rocksalt barium telluride in #225, +1.5% biaxial strain in the (001) plane | r²SCAN | volume: 45.2 Å^3/atom [experiment: unstrained BaTe (Fm-3m): volume 42.62 Å³/atom (diffraction)]
In2GaAlSbAs3 in P1 | HSE06 | volume: 27.0 Å^3/atom